Simulation summary

molybdenum(III) iodide (#193) / r2SCAN+U / energy of formation: -0.48 eV per atom [observed: MoI3 (phase not stated): formation enthalpy = -113 kJ/mol, or -0.293 eV/atom]
O$_{4}$PbTc (#88) / DFT (r2SCAN) / states at Fermi level: 0.11 per eV per atom
BaNi(TeO₃)₂ (P3̄) / r2SCAN+U / theoretical least direct gap: 3.14 eV
dysprosium nickel boride (DyNiB₄) (Cmmm) / DFT-PBE / bulk modulus: 200 GPa
Li$_{3}$Sb$_{2}$Y (#164) / DFT (r2SCAN) / energy of formation: -0.98 eV per atom
Cl$_{8}$SiTa (#6) / r2SCAN+rVV10 / density: 3.13 g/cm³ / energy above competing phases: 14 meV/atom / cohesive energy: 3.92 eV/atom
half-Heusler TiPdSn (F-43m) / DFT-PBE / theoretical least direct gap: 1.15 eV
LaO$_{6}$Ra$_{2}$Re (#225) / hybrid DFT (HSE06) / lead of parallel spins over the best other order: -49 meV per magnetic atom
CoCr$_{4}$LiO$_{8}$ (#216) / r2SCAN+U / energy of formation: -2.19 eV per atom
dolomite-type barium titanium borate / DFT (r2SCAN) / density: 4.18 g/cm³ / energy above competing phases: -9 meV/atom / cohesive energy: 6.67 eV/atom
Mg$_{2}$N$_{2}$Zn (#166) / hybrid DFT (HSE06) / net moment: 0.00 μB per atom
KO$_{2}$PbTl (#12) / r2SCAN+rVV10 / bulk modulus: 37 GPa
rubidium tetraiodozincate (#11) / r2SCAN+rVV10 / volume: 42.1 Å³ per atom
CsLaNb2O7 (P4/mmm) / r2SCANh / theoretical band gap: 2.91 eV
sodium manganese orthosilicate (#7) / DFT (r2SCAN) / energy of formation: -2.40 eV per atom
alpha-cadmium diphosphide / DFT-PBE / volume: 23.9 Å³ per atom [observed: volume = 23.07 Å³/atom (diffraction)]